InAg$_3$ (space group I4/mmm, no. 139) by PBEsol => volume 17.7 Å³/atom; vs measured: InAg3 (Pm-3m): volume 17.79 Å³/atom (diffraction)
MnSO$_4$ (space group Cmcm, no. 63), +3% shear strain between [010] and [100] by LDA+U => net moment 0.83 μB/atom
GaTa$_2$ (space group I4/mmm, no. 139), on the lattice of Ta2Cd by vdW-DF => density of states within about 0.2 eV of the Fermi level 0.892 states/eV per atom, mean Fermi velocity 3.491 10⁵ m/s
ScGe$_2$ (space group Cmcm, no. 63) by r2SCAN => longest distance from Sc to its first shell of neighbours 3.074 Å
Al$_5$PAs$_4$ (space group R$\bar{3}$m, no. 166) by PBEsol => volume 17.7 Å³/atom
Ti$_2$VSi$_3$C$_6$ (space group P3m1, no. 156), at 2 GPa by PBEsol => density of states within about 0.4 eV of the Fermi level 0.301 states/eV per atom
V$_2$W$_2$STe$_7$ (space group P3m1, no. 156), +2% biaxial strain in the (0001) plane by HSE06 => net moment 0.17 μB/atom
Ga$_8$P$_7$Sb (space group I$\bar{4}$2m, no. 121) by PET-OMat-S (machine-learned potential) => shear modulus (Hill average) 45.64 GPa, Young's modulus (Hill average) 112.2 GPa, elastic constant C11 112.6 GPa, elastic constant C12 47.67 GPa, elastic constant C13 47.58 GPa, elastic constant C33 111.5 GPa
GaBAl$_3$O$_8$ (space group Cm, no. 8) by r2SCAN => energy of formation -2.67 eV/atom
Zr$_2$N$_2$Te (space group Immm, no. 71) by M11-L => calculated band gap 0.88 eV
HgPdCs$_2$Br$_6$ (space group I4/mmm, no. 139) by HSE06 => calculated smallest direct gap 2.630 eV, median energy of the optical transitions 7.496 eV
Co$_3$Si (space group P6$_3$/mmc, no. 194), -3% uniaxial strain along [1-100] by r2SCAN => density of states within about 0.2 eV of the Fermi level 0.905 states/eV per atom, energy relative to the unstrained cell 11.89 meV/atom, uniaxial stress, positive in tension -12.63 GPa
Mo$_5$Mn$_4$Ti (space group P4/mmm, no. 123) by PBEsol+SOC => density of states within about 0.2 eV of the Fermi level 1.306 states/eV per atom, largest spin moment on one atom 1.642 μB, largest orbital moment on one atom, in size 0.016 μB
CuAg$_4$Cl$_5$ (space group R3m, no. 160), +0.8% biaxial strain in the (0001) plane by r2SCAN => hole mass (harmonic mean over directions) 1.539 m_e, energy relative to the unstrained cell 0.099 meV/atom, mean in-plane stress, positive in tension 0.165 GPa
Ga$_2$Zn$_4$La (space group Cmmm, no. 65), at 10 GPa by HSE06 => density of states within about 0.2 eV of the Fermi level 0.244 states/eV per atom
Mg5Pt6Al (space group Immm) by AM05 (remark: doubtful: it includes the strain energy of another functional's geometry) => energy of formation -0.85 eV/atom